First-principles data

Within LDA, AgAuCuZn (Pmmm) is found to have a density of states within about 0.2 eV of the Fermi level of 0.267 states/eV per atom and a mean Fermi velocity of 11.20 10⁵ m/s.

Li3NbO4 (C2/m) was studied in PBEsol, where its volume equals 9.2 Å³/atom. When Li3NbO4 (C2/m) is measured, the volume is 9.48 Å³/atom (300 K, diffraction).

Within HSE06, AgSn2Sb (R-3m) is found to have a calculated band gap of 0.00 eV.

Within HSE06, pyrite-type GeO2 is found to have a highest zone-centre vibration of the computed cell of 732.5 cm⁻¹.